DFT results

r2SCAN+rVV10 run on S2TeTl2 (Cmc2_1) finished: net spin moment = 0.0 Bohr magnetons per atom
Boltzmann equation in PET-MAD, on a structure that the potential relaxed and DFT didn't run on Al2B2O7Rb2 (P2_1/c), temperature: 300 finished: mean relative phonon linewidth at 300 K (BTE, machine-learning potential) = 8.1 %
an optimally tuned hybrid with spin-orbit coupling run on defect chalcopyrite CdIn2Te4 (I-4) finished: computed VBM–CBM gap = 1.6 eV; vs expt.: band gap = 1.15 eV (293 K, indirect, unpolarized, optical absorption)
DFT-r2SCAN run on Al2PtSiSr (I4mm) finished: net spin moment = 0.0 Bohr magnetons per atom
DFT-r2SCAN run on Pt2Si2Th (I4/mmm) finished: mean atomic volume = 18 Å^3/atom
r2SCAN, from the Fermi surface run on Ca3P (Pnma) finished: ⟨ωp⟩ = 1.03 eV
r2SCAN+rVV10 run on Lu2Pt (Pnma) finished: E_f = -1.0 eV/atom
HSE06, of the electrons alone, at long wavelengths run on ordered Rb0.5Na0.5BeBO3 (P-3m1) finished: optical anisotropy Δn = 0.113, optical index n = 1.535
r2SCAN+rVV10 run on bismuth monoxide (R-3m) finished: mean atomic volume = 20 Å^3/atom
HSE06+D3 run on CuIn3S5 (C222) finished: computed minimum direct band gap = 1.74 eV, D_calc = 4.47 g/cm3, formation energy ΔEcp relative to the most competing phases = 115 meV per atom
DFT-r2SCAN run on strontium arsenate (R-3m) finished: D_calc = 4.96 g/cm3, formation energy ΔEcp relative to the most competing phases = -162 meV per atom, energy of cohesion = 5.12 eV/atom
r2SCAN, for the best-conducting or the mean polarisation run on As2Ni2Sr (I4/mmm) (remark: above a zero of ε1 at 1.76 eV that is too damped to count) finished: lowest plasmon energy (best-conducting or mean polarization) = 15.60 eV
DFT-r2SCAN run on Na7Te2F3 (P4/mmm) finished: D_calc = 3.35 g/cm3, formation energy ΔEcp relative to the most competing phases = 31 meV per atom, energy of cohesion = 3.24 eV/atom
r2SCAN+rVV10 run on LiSe3Sn2 (P-3m1) finished: mean atomic volume = 24 Å^3/atom
DFT-r2SCAN run on rhombohedral lead zirconate (R3m) (remark: without LO-TO splitting) finished: ω_max(Γ) = 559 cm-1
DFT-r2SCAN run on ferroelectric tin thiohypodiphosphate finished: mean atomic volume = 25 Å^3/atom; vs expt.: volume = 22.86 Å³/atom (diffraction)